According to BEEF-vdW, SbAs (R3m) has a volume of 29.3 A^3/atom. As measured, SbAs (R-3m) has a volume of 25.35 Å³/atom (diffraction).
At the vdW-DF2 level, CaCu5-type LaNi5 (P6/mmm) shows a G_iso of 43.5 GPa, a polycrystalline Young's modulus E of 116 GPa, an isotropic transverse contraction ratio of 0.328, a C11 of 162 GPa, a C12 of 93.3 GPa and a C13 of 74.2 GPa. As measured, it has a shear modulus of 62.34 GPa (polycrystal, 0 K, resonant ultrasound), a Young's modulus of 162.8 GPa (0 K, resonant ultrasound), a Poisson's ratio of 0.31 (ultrasound), a C11 of 190 GPa (hexagonal), a C12 of 96.9 GPa (hexagonal) and a C13 of 84.8 GPa (hexagonal).
At the optB88-vdW level, Na3MoO4Cl (P4/nmm) shows a volume of 16.6 A^3/atom. Experimentally, it has a volume of 16.66 Å³/atom (296 K, diffraction).
At the DFT (r2SCAN) level, cubic HgCr2Se4 (Fd-3m, cubic) shows an a-axis lattice constant of 10.828 angstrom. In experiments on it, a = 10.753 Å (spinel, 298 K).
According to rVV10, C14 HfAl2 (P63/mmc) has an a-axis lattice constant of 5.252 angstrom and a lattice constant c of 8.703 angstrom. When it is measured, a = 5.241, c = 8.674 Å (powder X-ray diffraction).
At the LAK level, monoclinic Na6Si3OS8 (P2_1/c, monoclinic) shows an a-axis lattice constant of 6.773 angstrom, a cell length b of 14.203 angstrom, a lattice constant c of 17.492 angstrom and a lattice angle β of 111.98 deg.
At the DFT (r2SCAN) level, Cs4Ge(P2Se6)2 (Pca21) shows an E_form of -0.69 eV per atom.
According to hybrid DFT (HSE06), monoclinic CsLaP4O12 (P2_1, monoclinic) (on the r2SCAN structure) has a calculated E_gap of 7.17 eV.
At the r2SCAN+U+rVV10 level, CdCl2-type NiI2 (R-3m) shows an E_form of -0.28 eV per atom. Experiment gives NiI2 (R-3m) a formation enthalpy of -96.4 kJ/mol (at 298 K, from a review of thermodynamic data).
At the optB86b-vdW level, hexagonal Mo5Ge3 (P6_3/mcm, hexagonal) shows a volume of 15.2 A^3/atom.
According to DFT (r2SCAN), rhombohedral TlBiS2 (R-3m, rhombohedral) has a volume of 27.3 A^3/atom. Experimentally, it has a volume of 26.59 Å³/atom (295 K, diffraction).
According to HSEsol, delta3-MoN has a spin contribution to the Mo magnetic moment of 0.00 μ_B.
At the r2SCAN+rVV10, corrected for spin-orbit coupling level, cubic Nb3Au (Pm-3n, cubic) shows an E_form of -0.17 eV per atom.
According to DFT (r2SCAN), hexagonal Laves phase YOs2 has an E_form of -0.33 eV per atom. In the lab, it shows a formation enthalpy of -74.4 kJ/mol (powder, direct synthesis calorimetry at 1473 K).
At the revTPSS level, hexagonal Be (P6_3/mmc, hexagonal) shows a volume of 7.9 A^3/atom. Experimentally, Be (P63/mmc) has a volume of 8.11 Å³/atom (diffraction).
At the DFT (PBEsol) level, orthorhombic CsSmGeSe4 (P2_12_12_1, orthorhombic) shows a volume of 30.8 A^3/atom. Experimentally, it has a volume of 31.04 Å³/atom (298 K, diffraction).